Calculated properties

NaCa2N (P-3m1) | r²SCAN | volume: 26.8 Å³/atom
cubic Li3Bi (Fm-3m) | HSE06 | calculated least direct gap: 1.63 eV
SrS2 (I4/mcm) | HSE06+D3 | magnetic moment: 0.00 μB/atom
cubic F6 K1 Li1 Ni1 (F-43m, cubic) | r2SCAN+U | formation energy: -2.33 eV/atom
monoclinic Mn7 Ni1 P1 Si12 (Cc, monoclinic) | r²SCAN | magnetic moment: 0.00 μB/atom
ilmenite-type sodium niobium oxide | r²SCAN | density: 4.25 g/cm³ | energy above competing phases: -49 meV/atom | cohesive energy: 5.95 eV/atom [observed: NaNbO3 (natroniobite): density 4.4 g/cm³ (natural mineral, specific gravity)]
Mg2NbB4 (Immm) | r²SCAN | magnetic moment: 0.00 μB/atom
HfBH (R-3m), wavelength: 633, thickness: 10 | PBEsol, from the optical spectrum | plasma energy of the free electrons: 4.63 eV
hexagonal Al3 Cu5 Zn1 (P-62m, hexagonal) | PBEsol, Reuss's bound at 300 K | Reuss bulk modulus at 300 K by PBEsol: 125 GPa
cubic Au3 Te4 V1 (P-43m, cubic) | r²SCAN | density: 7.83 g/cm³ | energy above competing phases: 59 meV/atom | cohesive energy: 3.20 eV/atom
rhombohedral Sb4 Se2 Te1 (R3m, rhombohedral) | r2SCAN+D4 | volume: 29.8 Å³/atom
cubic perovskite caesium tantalate | r²SCAN | volume: 13.9 Å³/atom
tetragonal Cu2 Li1 Nb1 S4 (P-42m, tetragonal) | r²SCAN | electronic permittivity: 5.83
vacancy-ordered double perovskite cesium hafnium bromide | r2SCAN+rVV10 | density-of-states mass of the electrons: 6.80 mₑ | electron mass in the lightest direction: 1.77 mₑ | electron mass in the heaviest direction: 1.77 mₑ | electrons' distance to the next band at their edge: 0.57 eV | density-of-states mass of the holes: 6.31 mₑ | hole mass in the lightest direction: 1.67 mₑ
hexagonal B1 H1 Ti1 (P63/mmc, hexagonal) | r²SCAN | magnetic moment: 0.00 μB/atom
cubic F6 K1 Rb1 Si1 (F-43m, cubic) | r²SCAN | volume: 15.6 Å³/atom
hexagonal N4 W1 Zn3 (P63mc, hexagonal) | DD-r2SCANH with spin-orbit coupling | calculated band gap: 4.31 eV [observed: N4 W1 Zn3 (Pmn21): band gap 4.0 eV (powder, diffuse reflectance)]
rock-salt YBi (Fm-3m) | r²SCAN | phonon-limited resistivity at 300 K along the best direction in r2SCAN: 26.59 μΩ cm | ratio of the highest to the lowest resistivity by direction in r2SCAN: 1 | phonon-limited resistivity at 77 K by Ziman's formula in r2SCAN: 4.78 μΩ cm | rise of the phonon-limited resistivity with temperature at 300 K in r2SCAN: 0.35 % per K | Drude lifetime of the electrons at 300 K in r2SCAN: 42.9 fs | plasma energy in r2SCAN: 2.07 eV
cubic Cl6 Te1 Tl2 (Fm-3m, cubic) | r2SCAN+rVV10, averaged at 300 K | mean hole mass: 2.85 mₑ
trigonal As2 Ca1 Mn2 (P-3m1, trigonal), transition: Néel | r2SCAN fit to orders | Curie-Weiss temperature by the fit to orders: -2110 K
orthorhombic B2 La1 Os2 (Fddd, orthorhombic) | r²SCAN | logarithmic mean energy of the phonons that couple in r2SCAN: 17.4 meV | product of λ and the phonons' mean square energy in r2SCAN: 329 meV²
hexagonal K1 Sb1 Sn1 (P63mc, hexagonal) | r2SCAN+rVV10 (remark: without LO-TO splitting) | highest zone-center phonon: 182 cm-1
Li5Hg2Bi5 (P4mm) | r2SCAN+rVV10 | width of the hyperbolic range of photon energy: 0.00 eV | chroma C*: 4 | lightness L*: 92 | redness a*: 1 | yellowness b*: 3 | least plasma energy over polarisations: 3.25 eV
tetragonal UO2(SO4) (uranyl sulfate) (P42/m, tetragonal), compare: structure | PBEsol | volume in PBEsol: 16.49 Å³ per atom | formation energy in PBEsol: -2.214 eV per atom [observed: UO2(SO4) (phase not stated): formation enthalpy -1888 kJ/mol, or -2.446 eV/atom (298 K); UO2(SO4) (P21/c): volume 15.08 Å³/atom (diffraction)]
Cs3LiHf4S10 (Cm) | r2SCAN+rVV10 | magnetic moment: 0.00 μB/atom
Hg2Ta3S6 (P-6m2) | vdW-DF-cx | formation energy: -0.91 eV/atom
monoclinic NaBrO2 (sodium bromite) (C2/c, monoclinic) | HSE06 | calculated least direct gap: 3.21 eV
alpha-PbO2-type stannic oxide (Pbcn, orthorhombic), gap: HSE06, wavelength: 589, thickness: 500 | an independent-particle absorption spectrum (r2SCAN, shifted to HSE06's gap) | Abbe number: 27.8
RbMgBi (P4/nmm) | r2SCAN+rVV10 | magnetic moment: 0.00 μB/atom
orthorhombic Ge1 Pd1 S3 (Pmma, orthorhombic) | HSE06 | calculated least direct gap: 2.68 eV | density: 3.29 g/cm³ | energy above competing phases: 9 meV/atom [observed: Ge1 Pd1 S3 (monoclinic): density 4.298 g/cm³ (X-ray density)]
calcite-type aluminum orthoborate | PBEsol | calculated least direct gap: 5.92 eV
rhombohedral Mo2 O8 Pb1 Tl2 (R-3m, rhombohedral) | r2SCAN+rVV10 | volume: 17.1 Å³/atom